Computed values

formula	space group	case	expt.	method	result
antifluorite rubidium selenide	Fm$\bar{3}$m	(111) slab, 9.2 Å thick film	-	DFT (PBE)	E$_{vac}$ − E$_{VBM}$ 3.02 eV
face-centered cubic aluminum	-	(110) slab, 8.5 Å thick film	work function 4.3 eV (fcc, (110) face, ultraviolet photoemission)	DFT (PBEsol)	electron work function 3.90 eV
AlInGa2O6	R3	neutral In-on-Al antisite, 40-atom cell, from the pure elements	-	DFT (PBEsol)	defect formation energy 4.15 eV
Ta2O5	Cmmm	-	Ta2O5 (phase not stated): band gap 3.9 eV	DFT (PBEsol)	theoretical largest gap near E$_F$ 2.132 eV; theoretical energy gap between occupied and unoccupied states 2.132 eV